Calculated properties

HSE06 hybrid DFT gives WCuAl (Fmmm) (remark: without LO-TO splitting) a top zone-centre optical mode of 359 cm⁻¹.

r2SCAN meta-GGA predicts that KAgAcScSe4 (P2/m) (remark: doubtful) has a harmonic average of the effective mass of holes over crystal directions of 0.448 m_0.

TASK predicts that HgZn4S4Te (No. 160) has a theoretical E_g^dir of 1.026 eV.

AM05 predicts that Pb2GeSi7 (R3m) (remark: doubtful: it includes the strain energy of another functional's geometry) has an E_f of 0.28 eV per atom.

DFT-LDA gives HfSe2Br2 (No. 12) (remark: doubtful: it includes the strain energy of another functional's geometry) an E_f of -1.27 eV per atom.

GGA-PBEsol predicts that Y3Ga (No. 221) has a ρ(300 K) of 70.5 uOhm cm.

r2SCAN meta-GGA gives ordered Sc0.75In0.25N (No. 139) (+1% uniaxial strain along [001]) a V/N of 11.8 Å³ per atom.

r2SCAN meta-GGA predicts that Cs2HfF6 (P-3m1) has a theoretical band gap of 8.28 eV.

GGA-PBEsol gives YBi2O4Br (P4/mmm) a theoretical E_g^dir of 1.643 eV.

rVV10 gives TlSiS3 (No. 162) (+1.5% biaxial strain in the (0001) plane) a V/N of 24.0 Å³ per atom.

r2SCAN meta-GGA predicts that BaRuAs (P4/nmm) (on the lattice of BaRuP) has a theoretical band gap of 0.00 eV.

As measured, Lu2Si2O7 (C2/m) has an optical gap of 7.15 eV (10 K, exciton peak in synchrotron VUV luminescence excitation). PBEsol+D3 predicts that Lu2Si2O7 (No. 227) has a theoretical band gap of 5.01 eV.

vdW-DF-C09 predicts that TiPdAg2 (No. 59) has a DOS near E_F (about ±0.2 eV) of 0.678 states/eV per atom.

DFT-LDA gives SrCaMgPSb (No. 36) (remark: doubtful: it includes the strain energy of another functional's geometry) an E_f of -1.09 eV per atom.

r2SCAN meta-GGA gives Na2Fe2OTe2 (No. 139) (on the lattice of Na2Fe2OSe2) a minimum optical phonon frequency ω_min at the Γ point (imaginary modes negative) of 85.50 cm⁻¹.

Experimentally, unstrained CaF2 (Fm-3m) has an exciton binding energy of 1 eV (single crystal, from exciton peak to conduction band bottom, spectra accuracy about 0.6 eV, X-ray emission/quantum yield spectra) and a refractive index of 1.43 (mean index). HSE06+BSE predicts that fluorite CaF2 (+1% uniaxial strain along [110]) has an electron–hole binding energy of the lowest direct excitonic state of 1.317 eV, an optical gap (lowest bright exciton) of 8.338 eV and an index of refraction at 589 nm (excitons included) of 1.573.